When MoFe5 (P-62m) is calculated with MACE-MPA-0 (machine-learned potential), the Hill shear modulus is 17.03 GPa, the polycrystalline Young's modulus (Hill) is 48.20 GPa, the second-order elastic constant C$_{11}$ is 149.0 GPa, the second-order elastic constant C$_{12}$ is 143.4 GPa, the second-order elastic constant C$_{13}$ is 30.06 GPa and the second-order elastic constant C$_{33}$ is 168.2 GPa.
We ran MACE-MPA-0 (machine-learned potential) on monoclinic Hf$_3$Ta$_4$N$_7$ (C2/m) and found that its Hill shear modulus is 95.12 GPa, its polycrystalline Young's modulus (Hill) is 259.3 GPa, its Poisson's ratio ν$_H$ in the Hill approximation is 0.363, its longitudinal sound speed in the polycrystalline material is 5.572 km s⁻¹, its polycrystalline transverse sound velocity is 2.584 km s⁻¹ and its elastic Debye temperature θ$_D$ is 386.1 K.
When tetragonal CrCu$_5$ (P4/mmm) is calculated with MACE-MPA-0 (machine-learned potential) (remark: not the ground state), the Hill shear modulus is 36.68 GPa, the polycrystalline Young's modulus (Hill) is 100.3 GPa, the second-order elastic constant C$_{11}$ is 205.3 GPa, the second-order elastic constant C$_{12}$ is 50.00 GPa, the second-order elastic constant C$_{13}$ is 110.0 GPa and the second-order elastic constant C$_{33}$ is 195.1 GPa.
When CdAl2O4 (Imma) (on the lattice of CdFe2O4) is calculated with r²SCAN, the Hill shear modulus is 74.53 GPa, the polycrystalline Young's modulus (Hill) is 187.5 GPa, the Poisson's ratio ν$_H$ in the Hill approximation is 0.258, the longitudinal sound speed in the polycrystalline material is 6.963 km s⁻¹ and the polycrystalline transverse sound velocity is 3.976 km s⁻¹.
We ran r²SCAN on ceria (CeO2) (Fm-3m) and found that its Hill shear modulus is 78.19 GPa, its polycrystalline Young's modulus (Hill) is 206.5 GPa, its second-order elastic constant C$_{11}$ is 363.9 GPa, its second-order elastic constant C$_{12}$ is 105.5 GPa and its second-order elastic constant C$_{44}$ is 55.19 GPa. In the lab, it shows a shear modulus of 82.7 GPa (cubic fluorite, ceramic, ultrasonic shear sound speed and XRD density), a Young's modulus of 249 GPa (fluorite, polycrystal, 298 K), a C11 of 403 GPa (fluorite, single crystal, 298 K), a C12 of 105 GPa (Brillouin scattering) and a C44 of 60 GPa (fluorite, single crystal, 298 K).
When Sc6AsN5 (P31m) is calculated with r²SCAN, the Hill shear modulus is 40.37 GPa, the polycrystalline Young's modulus (Hill) is 109.3 GPa, the second-order elastic constant C$_{11}$ is 188.2 GPa, the second-order elastic constant C$_{12}$ is 116.2 GPa and the second-order elastic constant C$_{13}$ is 105.7 GPa.
We ran rVV10 on C6Br6 (P21/c) (on the lattice of C6Cl6) and found that its Hill shear modulus is 19.07 GPa, its polycrystalline Young's modulus (Hill) is 50.31 GPa and its Poisson's ratio ν$_H$ in the Hill approximation is 0.319.
When orthorhombic Na$_3$NpO$_4$ (Fmmm) is calculated with PBEsol, the Hill shear modulus is 45.91 GPa, the polycrystalline Young's modulus (Hill) is 112.9 GPa, the largest atomic spin magnetic moment is 1.667 μ_B, the Poisson's ratio ν$_H$ in the Hill approximation is 0.230, the longitudinal sound speed in the polycrystalline material is 4.729 km s⁻¹ and the polycrystalline transverse sound velocity is 2.800 km s⁻¹.
When Bi2SbSe4 (Imma) is calculated with PET-OMat-S (machine-learned potential), the Hill shear modulus is 17.06 GPa, the polycrystalline Young's modulus (Hill) is 44.97 GPa, the Poisson's ratio ν$_H$ in the Hill approximation is 0.318, the longitudinal sound speed in the polycrystalline material is 3.083 km s⁻¹, the polycrystalline transverse sound velocity is 1.593 km s⁻¹ and the elastic Debye temperature θ$_D$ is 170.5 K.
When triclinic Rb$_4$BeAsP (P1) is calculated with PET-MAD-S 1.6 (machine-learned potential), the Hill shear modulus is 6.24 GPa, the polycrystalline Young's modulus (Hill) is 16.63 GPa, the frequency of the highest optical mode at Γ in the computed cell is 838.2 cm^-1, the energy relative to the ordered R3m structure is -0.057 meV per atom, the Poisson's ratio ν$_H$ in the Hill approximation is 0.332 and the longitudinal sound speed in the polycrystalline material is 2.912 km s⁻¹.
We ran PET-OMat-S (machine-learned potential) on orthorhombic Ba$_2$Mg$_6$Si$_2$Ge (Imm2) and found that its Hill shear modulus is 29.77 GPa, its polycrystalline Young's modulus (Hill) is 71.49 GPa, its frequency of the highest optical mode at Γ in the computed cell is 303.1 cm^-1, its energy relative to the ordered Amm2 structure is 0.174 meV per atom, its Poisson's ratio ν$_H$ in the Hill approximation is 0.201 and its longitudinal sound speed in the polycrystalline material is 5.016 km s⁻¹.
When orthorhombic CuTiN$_2$ (Pnma) is calculated with PET-OMat-S (machine-learned potential), the Hill shear modulus is 55.52 GPa, the polycrystalline Young's modulus (Hill) is 149.3 GPa, the Poisson's ratio ν$_H$ in the Hill approximation is 0.344, the longitudinal sound speed in the polycrystalline material is 6.682 km s⁻¹, the polycrystalline transverse sound velocity is 3.257 km s⁻¹ and the elastic Debye temperature θ$_D$ is 489.0 K.